DFT results

crystal	space group	case	functional	remark	result	experiment
Ca1 Pt2 Y1	P4/mmm	ε_[001] = -1.5%, uniaxial	HSE06	-	calculated band-gap energy 0.0 eV	-
Hf1 Pb1 Zr1	P4/nmm	-	MACE-MPA-0 (machine-learned potential)	-	enthalpy of formation -0.1 eV per atom	-
Ca4BiS2I	I4/mmm	-	r2SCAN	-	enthalpy of formation -1.8 eV per atom	-
C4 Cs2 K1 Pt2 Rb1	Cm	-	LDA	doubtful	effective mass of electrons 0.36 mₑ	-
Mo1 Nb2 Sc1	Immm	-	HSE06	-	density of states within about 0.2 eV of the Fermi energy 1.022 states/eV per atom; average electron speed at the Fermi level 3.965 10⁵ m/s	-
Ge1 N1 Na1 O1	Pmmn	-	PBEsol	doubtful	hole eff. mass (directional harmonic avg.) 0.660 mₑ	-
KNbSe2	P63/mmc	-	PBEsol+DMFT	-	largest long-lived d-shell local moment in the paramagnetic state 0.000 μ_B; max. instantaneous d moment 1.697 μ_B	-
ordered SnS$_{0.25}$Se$_{0.75}$	Pmmm	-	LDA	doubtful: it includes the strain energy of another functional's geometry	enthalpy of formation -0.4 eV per atom	-
cotunnite-type PbBr2	Pnma	at 6 GPa	LDA	-	average volume per atom 25 Å^3/atom	PbBr2 (Pnma) at ambient pressure: volume = 30.32 Å³/atom (diffraction)
Ag1 Cl6 Ta1	R$\bar{3}$	under biaxial strain of +1.5% in the (0001) plane	HSE06	without LO-TO splitting	highest phonon wavenumber at q = 0 (without LO–TO splitting) 380 1/cm	-
Pt1 Ru1	P4/mmm	[100]–[001] shear strain: +5.4%	HSE06	-	calculated band-gap energy 0.0 eV	-
In2 O5 Pb3 Se1	P4/mmm	-	PBEsol	doubtful: the cell is unstable against strain in DFT	elastic tensor component C$_{11}$ 153.7 GPa; elastic tensor component C$_{12}$ 123.3 GPa; elastic tensor component C$_{13}$ 69.09 GPa; elastic tensor component C$_{33}$ 98.81 GPa; elastic tensor component C$_{44}$ -51.88 GPa	-